First-principles data

CuRh5Al9 (R3), at 9 GPa by mTASK -> density of states within about 0.4 eV of the Fermi energy 0.359 states/eV per atom
Au3PdIn2 (P3m1) by PBEsol -> calculated density 13.77 g cm⁻³, nearest-neighbor distance averaged over all atoms 2.765 Å, unit-cell edge length a 3.220 Å, c lattice constant 12.46 Å, mean distance between the palladium site and the 6 closest atoms 2.729 Å
LuGe3 (Cmcm, No. 63), keeping the TiGe3 lattice by HSE06 -> calculated band-gap energy 0.00 eV
ordered Ta3W0.5Mo0.5 (Pmmm, No. 47) by TASK -> density of states within about 0.4 eV of the Fermi energy 0.995 states/eV per atom
ordered Ba0.5Ca0.5Mn2P2 (Pm, No. 6) by PET-OMat-S (machine-learned potential) -> lowest optical-branch frequency at the BZ center (negative for an imaginary mode) 80.80 cm^-1
Pt5CrAs (P4/mmm, No. 123) by r²SCAN -> net spin moment 0.48 μB per atom
BaBF5 (Pmn21), +0.5% biaxial strain in the (001) plane by HSE06 -> calculated direct band gap 9.840 eV
BiCa2I (P3m1, No. 156) by PBE0 -> calculated direct band gap 2.717 eV
ordered Sn0.5Ge0.5Se0.125S0.125Te0.75 (Pm, No. 6), (001) in-plane biaxial strain of -1% by r²SCAN -> strain-induced change in total energy 1.401 meV per atom, mean in-plane stress σ∥ (positive = tensile) -0.749 GPa
C16H11N3 (P-1, No. 2), under 4 GPa by HSE06+D3 -> average volume per atom 8.1 Å³ per atom [lab value: C16H11N3 (P-1) at ambient pressure: volume 9.89 Å³/atom (293 K, diffraction)]
WMoTl2PbO8 (R3m, No. 160) by PBEsol -> average volume per atom 17.4 Å³ per atom
PdSi3 (Pmmn, No. 59) by r²SCAN -> calculated density 5.336 g cm⁻³, nearest-neighbor distance averaged over all atoms 2.447 Å, unit-cell edge length a 2.870 Å, lattice parameter b 5.336 Å, c lattice constant 7.749 Å, average distance from the Si site to its first coordination shell 2.672 Å
RuMo2Nb3 (Cmmm, No. 65), (001) in-plane biaxial strain of +1.5% by HSE06 -> calculated band-gap energy 0.00 eV
GaIn6N6Sb (R3m, No. 160) by r²SCAN -> calculated density 6.590 g cm⁻³, nearest-neighbor distance averaged over all atoms 2.175 Å, unit-cell edge length a 3.453 Å, c lattice constant 70.61 Å, mean distance between the nitrogen site and the 4 closest atoms 2.139 Å
C4Cl6 (C2/m, No. 12) by r2SCAN+D3(BJ) -> conduction-band effective mass 1.73 mₑ
HfMn2As2 (I4/mmm), +1% biaxial strain in the (110) plane by r²SCAN -> unit-cell edge length a 3.990 Å, c lattice constant 9.346 Å, calculated density 9.785 g cm⁻³, nearest-neighbor distance averaged over all atoms 2.433 Å, shortest Hf nearest-neighbour distance 3.052 Å, longest Hf–X distance (X = first-shell neighbor) 3.437 Å
NbRbI5Cl (P1, No. 1) by evGW0@r2SCAN -> calculated band-gap energy 1.86 eV
TiWCo9Cu (R3m) by SevenNet-0 (machine-learned potential) -> elastic constant C44 54.90 GPa, Voigt-Reuss-Hill Poisson ratio ν_VRH 0.366, vL (polycrystal) 5.386 km/s, shear sound speed (polycrystalline) 2.479 km/s, Debye temperature from elastic constants 366.6 K
CoPt4 (I4/mmm) by PBEsol -> net spin moment 0.55 μB per atom
Bi2CuF8 (C2/m, No. 12) by PBEsol -> E_form -2.07 eV atom⁻¹
TiPtSe3Te (Cm), at 1.5 GPa by rev-vdW-DF2 -> average volume per atom 22.2 Å³ per atom
RuMnYGe2 (I-4m2, No. 119) by MACE-MPA-0 (machine-learned potential) (remark: without LO-TO splitting) -> maximum zone-center phonon frequency (no LO-TO splitting) 249 cm^-1
Hf3ZrC2S2 (P-3m1) by PET-OMat-S (machine-learned potential) -> shear sound speed (polycrystalline) 3.505 km/s, Debye temperature from elastic constants 466.1 K
S (C222_1, No. 20) by rev-vdW-DF2 -> average volume per atom 24.1 Å³ per atom [lab value: S (Fddd): volume 25.78 Å³/atom (diffraction)]